Computed values

[PW91] Sc2O3(100) (C2/m), film 16.9 angstroms in thickness: electron affinity = 2.78 eV
[r2SCAN meta-GGA] InGaNAs, (11-20) film, about 7 Å thick (on the ordered crystal's own axes): electron affinity = 4.43 eV
[HSE06+D3(BJ)] w-AlN(10-10), film 10.8 angstroms in thickness: electron affinity = 2.64 eV [experiment: AlN (P63mc): electron affinity = 1.9 eV]
[PBE+D3(BJ)] antifluorite Mg2Sn (Fm-3m), (110) surface, 9.5 Å film: electron affinity = 3.51 eV
[HSE06@PBE] InBr (Cmcm), sheet, 1 layer: electron affinity = 2.29 eV
[DFT-LDA] 4H-Ge(0001) (P63/mmc), 6.6 Å slab, dangling bonds saturated with H: electron affinity = 4.09 eV
[DFT (PBE)] YSc2In2N5(010) (Imm2), film 7.0 angstroms in thickness: electron affinity = 2.71 eV
[r2SCAN meta-GGA] anatase IrO2(110), film 5.5 angstroms in thickness: electron affinity = 5.46 eV
[vdW-DF-cx] MgTe (P63mc), (10-10) surface, 12.0 Å film: electron affinity = 3.50 eV
[DFT (PBE)] rock salt MgO(110), film 11.9 angstroms in thickness: electron affinity = 2.57 eV [experiment: MgO (rocksalt, Fm-3m): electron affinity = 0.85 eV (300 K)]
[DFT (PBE)] Hf2SnS3Se3 (Cm), freestanding sheet, number of layers: 2 (remark: doubtful): electron affinity = 5.65 eV
[DFT (PBEsol)] wurtzite InN(10-10), film 6.1 angstroms in thickness: electron affinity = 4.61 eV [experiment: InN (P63mc): electron affinity = 5.8 eV (approximate)]
[r2SCAN meta-GGA] ordered PbSe0.4Te0.6(010) (C2/m), film 12.6 angstroms in thickness: electron affinity = 3.40 eV
[revPBE+D3] 2H-GaP(10-10), film 13.4 angstroms in thickness: electron affinity = 3.65 eV [experiment: GaP (cubic, F-43m): electron affinity = 4 eV]
[r2SCAN meta-GGA] ordered Si0.5Ge0.5(0001) (P-6m2), 19.4 Å slab, dangling bonds saturated with H: electron affinity = 3.64 eV
[HSE06 hybrid DFT] BiSb3S3Te3, freestanding sheet (remark: doubtful): electron affinity = 4.57 eV
[r2SCAN+rVV10] SnPb3O4 (I4mm), sheet, 1 layer (remark: doubtful): electron affinity = 2.45 eV
[rev-vdW-DF2] 3R-MoTe2 (R3m), freestanding sheet, number of layers: 2 (remark: doubtful): electron affinity = 4.01 eV [experiment: MoTe2 (P63/mmc): electron affinity = 4.14 eV (film, 5.6 nm, UPS valence edge combined with the Tauc gap)]
[DFT (PBE)] ordered Zn0.5Cd0.5O, thin film exposing the (110) face, t_film ≈ 9 Å, surface ∥ parent {100}_cubic, outermost Cd → Ca: electron affinity = 3.63 eV
[r2SCAN+rVV10] Sc2S3(010) (C2/m), film 5.5 angstroms in thickness: electron affinity = 3.71 eV
[PBE+D3(BJ)] α-quartz SiO2(10-10) (P3221), film 11.4 angstroms in thickness (remark: doubtful: the cell's symmetry or starting geometry may have kept it from a lower structure): electron affinity = 4.78 eV [experiment: SiO2 (amorphous): electron affinity = 0.9 eV (298 K)]
[DFT (PBEsol)] Si5C2Ge3 (Cm), (010) surface, 3.5 Å film: electron affinity = 4.39 eV
[DFT-LDA] vacancy-ordered double perovskite Rb2SnBr6(111) (Fm-3m), film 19.1 angstroms in thickness: electron affinity = 5.39 eV
[r2SCAN meta-GGA] YNbO4 (P2/c), (001) surface, 5.3 Å film: electron affinity = 2.97 eV
[DFT (PBEsol)] demicheleite-(I) (BiSI), (010) facet, film 8.3 angstroms in thickness: electron affinity = 4.12 eV [experiment: BiSI (Pnma): electron affinity = 4.3 eV (film, nanostructure, UPS ionisation energy minus optical gap)]
[DFT (PBEsol)] ordered Sn0.25Si0.75(11-20) (P3m1), 4.0 Å slab, dangling bonds saturated with H: electron affinity = 2.82 eV
[DFT (PBE)] rutile TiO2 (P42/mnm), (100) surface, 4.6 Å film: electron affinity = 4.75 eV [experiment: TiO2 (rutile, P42/mnm): electron affinity = 3.9 eV (approximate)]
[DFT-LDA] Cd3STe2 (I-4m2), (100) surface, 6.8 Å film: electron affinity = 4.42 eV
[vdW-DF] wolframite-type ZnWO4(001), film 7.5 angstroms in thickness: electron affinity = 4.76 eV
[r2SCAN+rVV10] TiIrBr6 (C2), freestanding sheet, 1L: electron affinity = 4.76 eV
[DFT (PBE)] GeSi2(001) (C2/m), 11.5 Å slab, dangling bonds saturated with H: electron affinity = 3.62 eV
[vdW-DF-cx] GaS, freestanding sheet: electron affinity = 3.68 eV